Computed values

Within DFT (LDA), SiBr4 (P21/c) (-1.5% uniaxial strain along [001]) is found to have a mean atomic volume of 30 Å^3/atom. In experiments on unstrained SiBr4 (P21/c), the volume is 33.91 Å³/atom (147 K, diffraction). Within DFT-r2SCAN, LuScTa2O8 (Cm, No. 8) (uniaxial strain ε = -3% along [100]) is found to have a mean atomic volume of 14 Å^3/atom. Au2InSb (P4/mmm, No. 123) was studied in DFT-r2SCAN, where its calculated Eg equals 0.0 eV. Within DFT-r2SCAN, SrHfO3 (Cmcm, No. 63) (remark: doubtful: it includes the strain energy of another functional's geometry) is found to have an E_form of -3.7 eV atom⁻¹. In the lab, SrHfO3 (monoclinic) shows a formation enthalpy of -1827 kJ/mol, or -3.787 eV/atom. Within vdW-DF-C09, MgCdZnO3 (P21) (+3% biaxial strain in the (001) plane) (remark: doubtful) is found to have a reciprocal of the direction-averaged inverse hole effective mass of 1.512 m₀. Within DFT-r2SCAN, BaSrHf2O6 (P4/mmm, No. 123) (uniaxial strain ε = -2% along [010]) is found to have an electron band mass of 0.48 m₀. cubic TiF3 was studied in DFT-PBE, where its DOS within ~0.4 eV of EF equals 0.544 states/eV per atom, its spin polarization ratio near the Fermi energy equals 96.42 % and its largest on-site spin moment equals 0.918 μB. Within MACE-MPA-0 (machine-learned potential), Ga5Al3N8 (Cm) is found to have a mean atomic volume of 11 Å^3/atom.